Calculated properties

Au3VSSe3 in R3m, #160 by PET-OMat-S+D3(BJ) (machine-learned potential) -> Voigt–Reuss–Hill shear modulus 11.40 GPa, Young's modulus (Voigt–Reuss–Hill average) 30.67 GPa, C11 44.13 GPa, C12 22.69 GPa, C13 28.15 GPa, C33 54.48 GPa
TiNbAs in P4/nmm, #129 by PET-OMat-S (machine-learned potential) -> Voigt–Reuss–Hill shear modulus 67.57 GPa, Young's modulus (Voigt–Reuss–Hill average) 175.3 GPa, C11 233.5 GPa, C12 104.4 GPa, C13 84.55 GPa, C33 286.2 GPa
B1 RbCl by vdW-DF2 -> Voigt–Reuss–Hill shear modulus 11.94 GPa, Young's modulus (Voigt–Reuss–Hill average) 30.56 GPa, C11 54.42 GPa, C12 7.51 GPa, C44 7.32 GPa [observed: shear modulus 7.5 GPa (cubic, 293 K, polycrystal average from single-crystal data), Young's modulus 21 GPa (cubic, polycrystal, 293 K), C11 36.1 GPa (single crystal, 300 K), C12 6.1 GPa (rock salt, single crystal), C44 4.68 GPa]
Au4Ag2Bi3 in C2/m, #12 by PET-OMAD-S (machine-learned potential) -> Voigt–Reuss–Hill shear modulus 15.23 GPa, Young's modulus (Voigt–Reuss–Hill average) 43.23 GPa, Poisson's ratio (Hill) 0.419, polycrystalline longitudinal sound velocity 2.787 km/s, transverse elastic wave velocity in the polycrystal 1.041 km/s, Θ_D (elastic) 126.7 K
perovskite MgGeO3 in Pnma by PBEsol -> Voigt–Reuss–Hill shear modulus 117.0 GPa, Young's modulus (Voigt–Reuss–Hill average) 293.8 GPa, Poisson's ratio (Hill) 0.256, polycrystalline longitudinal sound velocity 8.282 km/s, transverse elastic wave velocity in the polycrystal 4.742 km/s [observed: MgGeO3 (ilmenite structure, R-3): longitudinal speed of sound 7.97 km/s (polycrystal), transverse speed of sound 4.21 km/s (polycrystal)]
CaNiN in P42/mmc, #131 by PET-OMat-S (machine-learned potential) -> Voigt–Reuss–Hill shear modulus 57.41 GPa, Young's modulus (Voigt–Reuss–Hill average) 146.7 GPa, C11 292.9 GPa, C12 56.99 GPa, C13 48.63 GPa, C33 148.2 GPa
HfCr4Ga3 in P4/mmm, #123 by PET-OMat-S (machine-learned potential) -> Voigt–Reuss–Hill shear modulus 57.87 GPa, Young's modulus (Voigt–Reuss–Hill average) 148.1 GPa, C11 165.1 GPa, C12 107.3 GPa, C13 74.54 GPa, C33 167.4 GPa
Ba2LiAg3Al4 in P-4m2, #115 by PET-OMat-S (machine-learned potential) -> Voigt–Reuss–Hill shear modulus 9.60 GPa, Young's modulus (Voigt–Reuss–Hill average) 26.84 GPa, C11 74.50 GPa, C12 15.87 GPa, C13 41.25 GPa, C33 47.95 GPa
TaRhAu in I4mm, #107 by MACE-MPA-0 (machine-learned potential) -> Voigt–Reuss–Hill shear modulus 69.85 GPa, Young's modulus (Voigt–Reuss–Hill average) 188.9 GPa, C11 257.6 GPa, C12 220.2 GPa, C13 147.8 GPa, C33 374.9 GPa
IrPd5Si3 in I-4m2 by PET-OMat-S (machine-learned potential) -> Voigt–Reuss–Hill shear modulus 55.89 GPa, Young's modulus (Voigt–Reuss–Hill average) 150.7 GPa, C11 239.7 GPa, C12 143.4 GPa, C13 114.8 GPa, C33 263.9 GPa
LiTcO4 in Cmcm, #63 by PET-OMat-S (machine-learned potential) -> Voigt–Reuss–Hill shear modulus 14.79 GPa, Young's modulus (Voigt–Reuss–Hill average) 35.58 GPa, Poisson's ratio (Hill) 0.203, polycrystalline longitudinal sound velocity 3.455 km/s, transverse elastic wave velocity in the polycrystal 2.109 km/s, Θ_D (elastic) 287.3 K
IrRh4 in I4/m, #87 by SevenNet-0 (machine-learned potential) -> Voigt–Reuss–Hill shear modulus 63.45 GPa, Young's modulus (Voigt–Reuss–Hill average) 175.8 GPa, C11 323.3 GPa, C12 211.1 GPa, C13 231.8 GPa, C33 305.4 GPa
Rh5Ni in Cmmm, #65 by SevenNet-0 (machine-learned potential) -> Voigt–Reuss–Hill shear modulus 75.43 GPa, Young's modulus (Voigt–Reuss–Hill average) 206.7 GPa, Poisson's ratio (Hill) 0.370, polycrystalline longitudinal sound velocity 5.639 km/s, transverse elastic wave velocity in the polycrystal 2.558 km/s, Θ_D (elastic) 358.3 K
Sr2Ta2O7 in C2/m by SevenNet-0 (machine-learned potential) -> Voigt–Reuss–Hill shear modulus 24.36 GPa, Young's modulus (Voigt–Reuss–Hill average) 66.32 GPa, Poisson's ratio (Hill) 0.361, polycrystalline longitudinal sound velocity 4.577 km/s, transverse elastic wave velocity in the polycrystal 2.133 km/s, Θ_D (elastic) 271.4 K
NbO2 in C2/m, #12 by SevenNet-l3i5 (machine-learned potential) -> Voigt–Reuss–Hill shear modulus 32.68 GPa, Young's modulus (Voigt–Reuss–Hill average) 89.73 GPa, total energy with respect to the I41/a structure 51.97 meV atom⁻¹, Poisson's ratio (Hill) 0.373, polycrystalline longitudinal sound velocity 5.722 km/s, transverse elastic wave velocity in the polycrystal 2.576 km/s [observed: NbO2 (tetragonal, I41/a): shear modulus 97.19 GPa (296 K, Hill average from single-crystal constants, ultrasonic pulse), Poisson's ratio 0.319 (296 K, Hill average from single-crystal constants, ultrasonic pulse), longitudinal speed of sound 7.832 km/s (296 K, Hill average from single-crystal constants, ultrasonic pulse), transverse speed of sound 4.041 km/s (296 K, Hill average from single-crystal constants, ultrasonic pulse)]
Mg3MnO4 in Pmmm, #47 by MACE-MPA-0 (machine-learned potential) -> Voigt–Reuss–Hill shear modulus 87.39 GPa, Young's modulus (Voigt–Reuss–Hill average) 216.6 GPa, Poisson's ratio (Hill) 0.239, polycrystalline longitudinal sound velocity 8.102 km/s, transverse elastic wave velocity in the polycrystal 4.745 km/s, Θ_D (elastic) 720.9 K